compound; space group; case; functional; remark; result; lab value
lanthanum ferrite; P3m1, no. 156; -; rSCAN; -; magnetic moment 1.00 μB per atom; LaFeO3 (orthorhombic perovskite, Pnma): saturation moment per atom 0.0088 μB (single crystal, in a saturating field, weak ferromagnetic moment of canted antiferromagnet)
NiAs-type chromium antimonide; -; under 15 GPa; r²SCAN; -; magnetic moment 1.44 μB per atom; -
4H-gold; P6₃/mmc, no. 194; -; r²SCAN; -; lowest optical phonon at the zone centre (negative if imaginary) 23.60 cm⁻¹; -
hafnium oxide; P4₂/nmc, no. 137; -3.6% (001) biaxial strain, out-of-plane dimension fixed; LDA; -; computed smallest direct gap 4.515 eV; unstrained HfO2 (phase not stated): smallest direct gap 5.9 eV
Pd₃Hg; Pm3̄m, no. 221; -; PBEsol; -; volume 15.7 Å³ per atom; -
HfWO₅; I4mm, no. 107; -; PBEsol; without LO-TO splitting; highest zone-center phonon 1025 cm⁻¹; -
ZrSnS₄; -; freestanding sheet, +1.6% in-plane uniaxial strain perpendicular to the shortest lattice vector; GLLB-SC; -; computed band gap 1.21 eV; -
Ru₅Rh; P3̄m1, no. 164; (0001)-plane biaxial strain: -1.2%; r2SCAN+rVV10; -; volume 13.2 Å³ per atom; -
CaCu5-type LaCo5; P6/mmm; +0.75% biaxial strain in the (0001) plane; MACE-MPA-0 (machine-learned potential); -; volume 14.7 Å³ per atom; unstrained LaCo5 (P6/mmm): volume 14.96 Å³/atom (diffraction)
Sr2HfZrO6; P4/mmm; on the lattice of Ba2HfZrO6; PBEsol; -; bulk modulus 145 GPa; -
TiTaRuCo₅; Pmm2, no. 25; (100)-plane biaxial strain: -1%; MACE-MPA-0 (machine-learned potential); -; volume 12.3 Å³ per atom; -
TlMnTiO₄; Pnma, no. 62; -; r²SCAN; -; largest spin moment on one atom 3.710 μB; -